First-principles data

Compound & Symmetry & Case & Theory & Remark & Result & experiment \\
\hline
tetragonal In6Ir & P4/mmm, #123 & at 4 GPa & LDA & doubtful & density of electronic states g(E) within roughly 0.2 eV on either side of the Fermi level 0.404 states/eV per atom & - \\
TiNb2Mo3 & Cmm2 & +1.2% biaxial strain in the (100) plane & HSE06 & - & density of electronic states g(E) within roughly 0.2 eV on either side of the Fermi level 0.791 states/eV per atom; E_strained − E_unstrained 5.334 meV per atom; mean in-plane stress (negative in compression) 4.400 GPa & - \\
orthorhombic FePt (iron platinum) & Amm2, #38 & - & r2SCAN+rVV10 & - & density of electronic states g(E) within roughly 0.2 eV on either side of the Fermi level 0.563 states/eV per atom; spin polarisation in the vicinity of the Fermi level -46.18 %; maximum atom-resolved spin moment 3.222 Bohr magnetons & FePt (P4/mmm): ordered moment = 2.8 μB (for Fe) \\
Pd (palladium) & - & +3.6% [110] uniaxial strain & PBEsol & - & density of electronic states g(E) within roughly 0.2 eV on either side of the Fermi level 2.133 states/eV per atom; average vF 3.049 10⁵ m/s; Drude plasma energy ħω_p averaged over directions 7.545 eV; ρ × λ (directional average) 4.021 10⁻¹⁶ Ω m²; E_strained − E_unstrained 6.682 meV per atom; uniaxial normal stress (compression negative) 3.466 GPa & unstrained Pd (Fm-3m): plasma energy = 6.5 eV (crystalline, Drude fit) \\
tetragonal AgPtW & P4/nmm, #129 & - & HSE06 & - & density of electronic states g(E) within roughly 0.2 eV on either side of the Fermi level 0.328 states/eV per atom & - \\
tetragonal SnMoW & I4/mmm, #139 & (001) plane strained biaxially by -1% & HSE12s & - & density of electronic states g(E) within roughly 0.2 eV on either side of the Fermi level 0.219 states/eV per atom; E_strained − E_unstrained 4.757 meV per atom; mean in-plane stress (negative in compression) -3.901 GPa & - \\
cubic PbPdTi6 & Pm-3, #200 & - & LDA & doubtful: the average over energy may be far from the value at the Fermi level itself, and can even change the other way & density of electronic states g(E) within roughly 0.2 eV on either side of the Fermi level 1.032 states/eV per atom & - \\
trigonal SnHfS2Te2 & P3m1, #156 & - & HSE06+D3(BJ) & - & density of electronic states g(E) within roughly 0.2 eV on either side of the Fermi level 0.147 states/eV per atom & - \\
rhombohedral GeSi3 & R-3, #148 & (0001) plane strained biaxially by -0.5% & r²SCAN & doubtful: the average over energy may be far from the value at the Fermi level itself, and can even change the other way & density of electronic states g(E) within roughly 0.2 eV on either side of the Fermi level 0.064 states/eV per atom & - \\
Ti4TaCo3 & P4/mmm & +1.6% uniaxial strain along [110], other dimensions held & WC & - & density of electronic states g(E) within roughly 0.2 eV on either side of the Fermi level 1.037 states/eV per atom & - \\
hexagonal TiVGe & P-62m, #189 & - & HISS & - & density of electronic states g(E) within roughly 0.2 eV on either side of the Fermi level 0.467 states/eV per atom & - \\
tetragonal Pd4Ag4Ge & I4/mmm, #139 & - & BLYP & - & density of electronic states g(E) within roughly 0.2 eV on either side of the Fermi level 0.391 states/eV per atom & - \\
Ti3TaIn2 & P4/mmm & at 5 GPa & LDA & - & density of electronic states g(E) within roughly 0.2 eV on either side of the Fermi level 0.704 states/eV per atom & - \\
hexagonal CoRh2Mo3 & P-6m2, #187 & at 4 GPa & PBEsol+SOC & - & density of electronic states g(E) within roughly 0.2 eV on either side of the Fermi level 1.042 states/eV per atom; maximum atom-resolved spin moment 0.005 Bohr magnetons & - \\
hexagonal Al5Mg & P-62m, #189 & - & LDA (VWN) & doubtful & density of electronic states g(E) within roughly 0.2 eV on either side of the Fermi level 0.422 states/eV per atom & - \\
cubic WV & Fd-3m, #227 & at the lattice parameters of TaW & LDA (VWN) & - & density of electronic states g(E) within roughly 0.2 eV on either side of the Fermi level 1.148 states/eV per atom; average vF 4.223 10⁵ m/s & - \\
CuGaSe2 & P3m1 & - & PBEsol & - & density of electronic states g(E) within roughly 0.2 eV on either side of the Fermi level 0.179 states/eV per atom & - \\
tetragonal AgYLaSr & P4mm, #99 & at the lattice parameters of CaLaYAg & PBEsol & - & density of electronic states g(E) within roughly 0.2 eV on either side of the Fermi level 1.063 states/eV per atom; Drude plasma energy ħω_p averaged over directions 3.151 eV; Drude plasma frequency for light polarized in the basal plane 3.156 eV; ωp ∥ c 3.140 eV; ρ × λ (directional average) 18.90 10⁻¹⁶ Ω m²; resistivity–mean free path product in the basal plane 18.39 10⁻¹⁶ Ω m² & - \\
C11b molybdenum digermanide & - & -2.4% [100] uniaxial strain & PBEsol & - & density of electronic states g(E) within roughly 0.2 eV on either side of the Fermi level 0.263 states/eV per atom; average vF 4.114 10⁵ m/s; E_strained − E_unstrained 7.862 meV per atom; uniaxial normal stress (compression negative) -7.043 GPa & - \\
orthorhombic Pb2PtCaO6 & Cmmm, #65 & - & mBEEF & doubtful & density of electronic states g(E) within roughly 0.2 eV on either side of the Fermi level 0.193 states/eV per atom & - \\
Pt2B & P63/mmc & - & LDA & - & density of electronic states g(E) within roughly 0.2 eV on either side of the Fermi level 0.577 states/eV per atom & - \\
cubic NiPtV6 & Pm-3, #200 & - & vdW-DF-cx & - & density of electronic states g(E) within roughly 0.2 eV on either side of the Fermi level 1.393 states/eV per atom & - \\
hexagonal BiAgEu & P6_3mc, #186 & - & vdW-DF-cx+U & - & density of electronic states g(E) within roughly 0.2 eV on either side of the Fermi level 0.070 states/eV per atom; spin polarisation in the vicinity of the Fermi level 59.80 %; maximum atom-resolved spin moment 6.752 Bohr magnetons & - \\
cubic AlGaAgNi & F-43m, #216 & - & GAM & - & density of electronic states g(E) within roughly 0.2 eV on either side of the Fermi level 0.249 states/eV per atom; average vF 10.29 10⁵ m/s; isotropic shear modulus μ (Hill approximation) 42.95 GPa; Hill-averaged Young's modulus 114.7 GPa; C11 135.6 GPa; C12 105.6 GPa & - \\